optB88-vdW run on t-zirconium dioxide finished: bulk modulus K = 174 GPa; vs measured: ZrO2 (ZrO2 type, 7-coordinated, P21/c): bulk modulus 210 GPa
GFN1-xTB (tight binding) run on MoSSe (space group P-6m2) (remark: doubtful: it relaxed to a cell whose proportions differ from the given one's by over 8%) finished: computed electronic band gap = 0.53 eV; vs measured: MoSSe (Janus 1H monolayer, P3m1): optical gap 1.75 eV (monolayer, 77 K, photoluminescence)